Calculated properties

MoScGe (#189) by r2SCAN (remark: the magnetic order is undecided) => site magnetic moment (max.) 0.65 Bohr magnetons, saturation magnetisation μ_0M_s 0.17 T, abs(P(E_F)) 20 %, energy gain of the FM state over the most stable alternative spin configuration 3 meV per magnetic atom
NiWO4 (P2/c), double counting: following, bands: pbesol, kelvin: 600, wavelength: 633 by PBEsol+DMFT at 600 K with no U on the anions, paramagnetic, at long wavelengths => long-wavelength refractive index from DMFT 2.446
Hf3SnO8 (P-1) by r2SCAN => calculated density 9.30 g/cm^3, energy above the lowest-energy combination of other phases 41 meV/atom, E_coh 7.03 eV atom⁻¹
antifluorite Mg2Ge (#225) by Boltzmann equation in r²SCAN => wave-like tunneling fraction of the lattice thermal conductivity at 300 K from the Boltzmann transport equation with r2SCAN 2.10 %, lattice thermal conductivity anisotropy ratio κ_max/κ_min at 300 K (BTE, r2SCAN) 1.00, worst-direction phonon thermal conductivity k_ph at 300 K (Boltzmann transport, r2SCAN) 10.14 W/(m·K), average frequency-normalised phonon linewidth at 300 K (Boltzmann transport, r2SCAN) 1.14 %, κ_l,avg at T = 300 K (r²SCAN) 10.1 W/(m·K) [experiment: thermal conductivity = 6.28 W/(m K) (300 K, measured total)]
Ta2CoBa3O9 (#164) by r²SCAN+U => rigidity modulus 80 GPa, elastic modulus 203 GPa
Al2SiTe (I-42d) by r²SCAN+rVV10 => κ_L along a at 300 K (BTE, r2SCAN) 16.66 W/(m·K), κ_L along b at 300 K (r2SCAN, phonon BTE) 16.66 W/(m·K), c-axis κ_lat at 300 K from first-principles Boltzmann transport (r²SCAN) 14.95 W/(m·K), r2SCAN BTE mean free path Λ_50 at 50% thermal conductivity accumulation at 300 K 195.4 nm, direction-averaged phonon thermal conductivity of the isotopically pure crystal at 300 K from the Boltzmann transport equation with r2SCAN 16.90 W/(m·K), proportion of heat-carrying phonon scattering due to four-phonon interactions in an r2SCAN BTE calculation at 300 K 8.0 %
MnPt2Se6 (P-31m) by r2SCAN => site magnetic moment (max.) 3.25 Bohr magnetons, saturation magnetisation μ_0M_s 0.00 T, energy gain of the FM state over the most stable alternative spin configuration -11 meV per magnetic atom
Be2PN3 (#36) by HSE06 => largest principal value of the lattice thermal conductivity tensor at 300 K (HSE06, phonon BTE) 143.78 W/(m·K)
CdMgGe2P4 (#82) by r²SCAN+rVV10 => κ_L along a at 300 K (BTE, r2SCAN) 13.85 W/(m·K), κ_L along b at 300 K (r2SCAN, phonon BTE) 13.85 W/(m·K), c-axis κ_lat at 300 K from first-principles Boltzmann transport (r²SCAN) 12.70 W/(m·K), r2SCAN BTE mean free path Λ_50 at 50% thermal conductivity accumulation at 300 K 288.1 nm, direction-averaged phonon thermal conductivity of the isotopically pure crystal at 300 K from the Boltzmann transport equation with r2SCAN 14.12 W/(m·K), proportion of heat-carrying phonon scattering due to four-phonon interactions in an r2SCAN BTE calculation at 300 K 9.4 %
antiperovskite InLa3C by PBEsol => mean atomic volume 27.6 Å³/atom
PdNi3Si4 (#6) by r2SCAN => intraband plasma energy at the r2SCAN level 5.13 eV, r2SCAN resistivity of a square wire of width 8 nm at 300 K 18.8 uOhm cm, phonon contribution to the electrical resistivity at 77 K (Ziman formula) 1.55 uOhm cm, Drude relaxation time at 300 K (r2SCAN) 15.0 fs, temperature coefficient of the phonon-limited resistivity at 300 K in r2SCAN 0.383 % per K, r2SCAN electrical resistivity anisotropy ratio (max/min) 1.21
(20-21)-oriented Zr2CAs surface (#194) by PBEsol => γ_surf 1.79 J/m²